rev-vdW-DF2 gives MoWS6 [P4cc] (remark: doubtful: the cell and its end members may not have kept one structure) an energy of mixing from WS3 and MoS3 in the P4/ncc structure of -0.288 meV/atom.

PBE gives the (11-20) surface of CoPtNi [P3m1] (5.3 Å film) a mean distance to the nearest neighbour of 2.416 Å, a distance between the film's outermost nuclei of 4.075 Å and a shortest distance between two atoms of 2.338 Å.

PBEsol predicts that a vanadium-on-tantalum substitution (site 3 of 3) in TaNbO5 [P1] (site fraction 1/6) has a substitution energy of 1.6 eV.

PET-OMat-S (machine-learned potential) gives HfZrN [Pmn21] (remark: doubtful: the cell is unstable against strain in DFT) a bulk modulus of 175 GPa.

PBE+D3(BJ) predicts that CdZnSe2 (11-20) [R3m] (film thickness 10.3 Å) has an ionization potential of 5.6 eV.

PBEsol gives ThPd2H2 (11-20) [P6/mmm] (film thickness 4.6 Å) a surface energy of 1.1 J/m².

PBE gives TiIrSi2 (100) [Pmn21] (film thickness 5.9 Å) a surface energy of 1.4 J/m².

r²SCAN gives the (010) surface of monoclinic ZrO2 [P21/c] (5.2 Å film) a theoretical smallest direct gap of 2.661 eV. Measurements on bulk ZrO2 (monoclinic, P21/c) find a smallest direct gap of 5.3 eV (electron energy loss spectroscopy).

SevenNet-l3i5 (machine-learned potential) gives V2NbTa2C5 [Immm] (remark: without LO-TO splitting) a highest zone-center phonon frequency of 670 cm⁻¹.

PET-OMat-S (machine-learned potential) gives MgCdZn2S4 [P3m1] a lowest optical phonon at the zone centre (negative if imaginary) of 39.21 cm⁻¹.

HSE06@PBE predicts that a (110) slab of AlTaO4 (aluminum tantalate) [C2/m] (film thickness 7.2 Å) has a theoretical band gap of 5.9 eV.

PBEsol0 predicts that HfTi3O8 [P-4m2] has a theoretical band gap of 4.6 eV.

PBEsol predicts that ZrCuSiP [P4/nmm] has a density of states within about 0.2 eV of the Fermi level of 0.153 states/eV per atom.

LDA gives rock-salt tantalum carbide (110) (film thickness 11.1 Å) a density of states within about 0.2 eV of the Fermi level of 0.380 states/eV per atom.

LDA predicts that diamond cubic silicon (001) (5.4 Å slab, dangling bonds saturated with H) has an electron affinity of 3.5 eV.

rev-vdW-DF2 predicts that C substituting for P in PtPBr [P3m1] (1 in 9) has a density of states within about 0.4 eV of the Fermi level of 0.324 states/eV per atom.

r²SCAN gives Sc3In2GaN6 (010) [C2/m] (film thickness 14.4 Å) a theoretical smallest direct gap of 1.004 eV.

PBE gives Ge_{Al} in MgAl [R-3m] (site fraction 1/16) a substitution energy of -0.2 eV.

PBEsol gives BaPbH6 [R-3m] a lattice constant a of 7.239 Å, a lattice constant c of 6.961 Å, a density of 5.528 g/cm³, a mean distance to the nearest neighbour of 2.044 Å and a shortest distance between two atoms of 1.956 Å.

PBE predicts that a (001) slab of TaSi2 (tantalum disilicide) [I4/mmm] (film thickness 8.2 Å) (remark: doubtful: it includes the strain energy of another functional's geometry) has a surface energy of 2.0 J/m².

r²SCAN gives anti-NiAs-type niobium nitride (10-10) (film thickness 5.0 Å) a density of states within about 0.2 eV of the Fermi level of 0.544 states/eV per atom.

PBE gives a neutral K vacancy in KAgGeF6 [F-43m] (36-atom cell) (remark: doubtful) a net spin moment of the cell of 0.261 μB and a largest spin moment on one atom of 0.049 μB.

PBEsol gives EuMnCoAs2 (100) [I-4m2] (film thickness 3.9 Å) (remark: doubtful) a work function of 4.5 eV.

PBEsol gives the (110) surface of CaB6 [Pm-3m] (8.8 Å film) a work function of 5.1 eV. When CaB6 (Pm-3m) is measured, the work function is 2.86 eV (Richardson constant 2.6 A/cm2K2).

RPBE+D3 gives a sheet of PbI2 [P63mc] (1 layer) an ionization potential of 6.0 eV.

PBEsol predicts that C_{N} (site 2 of 3) in HfTi4N5 [R-3m] (site fraction 1/20) has a lattice constant a of 3.028 Å, a lattice constant c of 36.90 Å, a mean distance from the doped site to its 6 nearest neighbours of 2.157 Å and a change in volume per atom of 0.356 %.

PBE gives a slab model of the (100) surface of CaPd2As2 (roughly 9 angstroms thick, using the ordered phase's crystallographic axes, outermost arsenic atoms replaced by phosphorus) (remark: doubtful) a density of states within about 0.2 eV of the Fermi level of 0.480 states/eV per atom.

LAK predicts that Nb6AlSn [Pm-3] has a theoretical band gap of 0.0 eV.

HSE06@PBE gives alpha-quartz silica [P3221] a theoretical smallest direct gap of 7.985 eV. Experiment gives SiO2 (P42/mnm) an optical gap of 8.75 eV (single crystal, 290 K, optical absorption threshold).

PBE+D3 predicts that V_{C}^0 (site 4 of 5) in SnSi4C5 [P3m1] (30-atom supercell, elemental reference states) (remark: doubtful: it includes the strain energy of another functional's geometry) has a formation energy of 4.5 eV.

PBEsol gives PdNiGe2 (100) [Pmn21] (film thickness 3.5 Å) a mean distance to the nearest neighbour of 2.438 Å, a distance between the film's outermost nuclei of 2.678 Å and a shortest distance between two atoms of 2.438 Å.

PBE predicts that Pt2GeSi (100) [Pmn21] (film thickness 3.6 Å) has a work function of 4.7 eV.